Computed values

At the r2SCAN shifted to the HSE06 gap level, Cs₂YPuO₆ (space group Fm3̄m) shows a refractive index extrapolated to infinite wavelength of 2.22, an optical dielectric constant of 4.94, a refractive index at 589 nm of 2.39, a V-number of 7.2, an optical absorption edge at 1 μm⁻¹ (direct transitions only) of 2.92 eV and a calculated absorption onset energy minus bandgap of 0.02 eV.
According to r2SCAN shifted to the HSE06 gap, Ag₂HgSiSe₂S₂ (space group Fmm2) has a refractive index extrapolated to infinite wavelength of 2.68, an optical dielectric constant of 7.17, a refractive index at 589 nm of 2.96, a static electronic birefringence of 0.225, a Δn at 589 nm of 0.264 and an optical absorption edge at 1 μm⁻¹ (direct transitions only) of 1.33 eV.
According to r2SCAN+rVV10 shifted to the HSE06 gap, gallium antimonide (GaSb) (space group P4₂/mnm) has a refractive index extrapolated to infinite wavelength of 3.55, an optical dielectric constant of 12.6, a refractive index at 589 nm of 4.21, a static electronic birefringence of 0.154, a Δn at 589 nm of 0.264 and an optical absorption edge at 1 μm⁻¹ (direct transitions only) of 1.00 eV. Experimentally, GaSb (F-43m) has a refractive index of 3.9 and an electronic permittivity of 14.44.
According to r2SCAN+U+rVV10 shifted to the HSE06 gap, Cs2MoI2Cl4 (space group I4/mmm) has a refractive index extrapolated to infinite wavelength of 2.00, an optical dielectric constant of 3.99, a refractive index at 589 nm of 2.10, a static electronic birefringence of 0.105, a Δn at 589 nm of 0.153 and an optical absorption edge at 1 μm⁻¹ (direct transitions only) of 3.22 eV.
According to r2SCAN+U shifted to the HSE06 gap, Sr₅FeTi₄O₁₅ (space group C2/m) has a refractive index extrapolated to infinite wavelength of 2.32, an optical dielectric constant of 5.38, a refractive index at 589 nm of 2.55, a static electronic birefringence of 0.135, a Δn at 589 nm of 0.299 and an optical absorption edge at 1 μm⁻¹ (direct transitions only) of 1.93 eV.
At the r2SCAN shifted to the HSE06 gap level, Rb2Li2SiO4 (space group P-1) shows a refractive index extrapolated to infinite wavelength of 1.61, an optical dielectric constant of 2.59, a refractive index at 589 nm of 1.62, a static electronic birefringence of 0.018, a Δn at 589 nm of 0.019 and a V-number of 62.
At the r2SCAN shifted to the HSE06 gap+SOC level, Bi₂CuNbO₆ (space group P2₁/c) shows a refractive index extrapolated to infinite wavelength of 2.56, an optical dielectric constant of 6.56, a refractive index at 589 nm of 2.80, a static electronic birefringence of 0.113, a Δn at 589 nm of 0.153 and an optical absorption edge at 1 μm⁻¹ (direct transitions only) of 2.40 eV.
At the r2SCAN shifted to the HSE06 gap level, Ag3MgF6 (space group P21/c) shows a refractive index extrapolated to infinite wavelength of 1.99, an optical dielectric constant of 3.96, a refractive index at 589 nm of 1.69, a static electronic birefringence of 0.425, a Δn at 589 nm of 0.116 and an optical absorption edge at 1 μm⁻¹ (direct transitions only) of 1.66 eV.